Computed values

Task: estimate the DFT-PBE result for the (001) surface of HfTiSi4 (space group P2/c) (4.2 Å film) (remark: doubtful: it includes the strain energy of another functional's geometry).
Answer: surface energy γ 1.87 J/m²

Task: estimate the DFT-PBE result for the ordered Zr0.5Ti0.5O2 (001) surface (space group No. 88) (film thickness 10.4 Å).
Answer: calculated Eg (direct) 3.145 eV
Experimentally, bulk Zr0.5Ti0.5O2 (alloy, Pbcn) has a band gap of 3.65 eV (diffuse reflectance at room temperature).

Q: What does PET-OMat-S (machine-learned potential) give for a free-standing 2D crystal of GaTaTe4 (space group No. 10) (1-layer) (remark: doubtful: it includes the strain energy of another functional's geometry)?
A: The formation energy per atom is -0.20 eV atom⁻¹.

Task: estimate the DFT-HSE06 result for the ordered InP0.5As0.5 (001) surface (space group No. 198) (film thickness 11.1 Å).
Answer: calculated band gap 1.09 eV